Computed values

Task: estimate the r2SCAN result for BiSnCuAu (space group P3m1) (+2% biaxial (11-20) strain at constant perpendicular cell length).
Answer: theoretical band gap 0.00 eV

Q: What does PBEsol give for ordered In₀.₅Al₀.₅N (space group P3m1) (+4.5% biaxial (0001) strain at constant perpendicular cell length)?
A: The theoretical band gap is 0.60 eV.
In the lab, In0.5Al0.5N (alloy, wurtzite, P63mc) shows an optical gap of 2.56 eV (film, sputtered on sapphire, degenerate n-type 10^20-10^21 cm-3, Burstein-Moss shifted).

Task: estimate the r2SCAN result for Ni₄ZrSrSi₄ (space group P4mm).
Answer: theoretical band gap 0.00 eV

Q: What does PBE0 give for RbMgBi (space group P4/nmm) (on the lattice of KMgBi)?
A: The theoretical band gap is 1.77 eV.

Task: estimate the HSE06@PBE result for ordered Sn₁.₅Ge₀.₅SiN₄ (space group Pm) (under biaxial strain of +2% in the (100) plane).
Answer: theoretical band gap 2.14 eV

Q: What does PBE give for CdP₂ (space group I4₁22) (with the lattice vectors of CdAs₂)?
A: The theoretical band gap is 0.33 eV.
Measurements on unstrained CdP2 (P43212) find a band gap of 2.02 eV (single crystal, 293 K).

Task: estimate the PBE result for NbTa₂ZrN₄ (space group Cmmm) (at 3 GPa).
Answer: theoretical band gap 0.00 eV

Task: estimate the HSE06@PBE result for ZrBa₂GeO₆ (space group Fm-3m).
Answer: theoretical band gap 5.76 eV

Task: estimate the PBE result for ordered Sn₀.₇₅Si₀.₂₅O₂ (space group C2/m) (remark: doubtful).
Answer: theoretical band gap 1.16 eV

Q: What does HSE06@PBE give for Mg3PAs (space group Pmm2) (+2% biaxial strain in the (001) plane)?
A: The theoretical band gap is 1.85 eV.

Q: What does HSE06@PBE give for GaTlSeTe (space group Fmmm) (uniaxial strain ε = +2% along [100])?
A: The theoretical band gap is 0.90 eV.

Task: estimate the LDA result for ReW₃ (space group R-3m) (with the lattice vectors of W₃Mn).
Answer: theoretical band gap 0.00 eV
In the lab, unstrained ReW3 (A15, Pm-3n) shows a band gap of 0 eV (a metal, no gap).

Task: estimate the r2SCAN result for Mo₂Zr₂C₃Si (space group P6₃mc) (uniaxial strain ε = -0.75% along [1-100]).
Answer: theoretical band gap 0.00 eV

Task: estimate the PBEsol result for HfGe₂SiO₈ (space group Pmmm) (with the lattice vectors of HfSn₂SiO₈).
Answer: theoretical band gap 0.45 eV

Task: estimate the LDA+U result for In₂Mg₃O₅F₂ (space group I4/mmm) (remark: doubtful: the gap is so narrow that the bands may be crossed or inverted).
Answer: theoretical band gap 0.12 eV

Q: What does HSE06@PBE give for GaInO₃ (space group C2/m) (at 16 GPa)?
A: The theoretical band gap is 3.53 eV.
When GaInO3 (β-Ga2O3 type, C2/m) at ambient pressure is measured, the band gap is 3.3 eV (approximate).

Q: What does vdW-DF-cx give for HfTe2 (space group P-3m1)?
A: The theoretical band gap is 0.00 eV.

Q: What does LDA give for PtCdH₆ (space group R-3) (at 1.5 GPa)?
A: The theoretical band gap is 0.81 eV.

Task: estimate the PBE+D3 result for α-AlNaO₂ (space group R-3m).
Answer: theoretical band gap 5.02 eV

Q: What does HSE06 give for ordered Sn₀.₅Ge₀.₅Se (space group Pmn2₁) (under biaxial strain of -0.75% in the (010) plane)?
A: The theoretical band gap is 0.65 eV.

Task: estimate the HSE06 result for a sheet of In2SbF.
Answer: theoretical band gap 1.42 eV

Q: What does r²SCAN0 give for Pb2TiSnO6 (space group Pmm2) (+0.5% biaxial strain in the (010) plane)?
A: The theoretical band gap is 4.14 eV.

Task: estimate the r2SCAN result for Co₂RuSi₃ (space group P4/mmm).
Answer: theoretical band gap 0.00 eV

Task: estimate the HSE06@PBE result for AlBN₂ (space group Amm2).
Answer: theoretical band gap 3.87 eV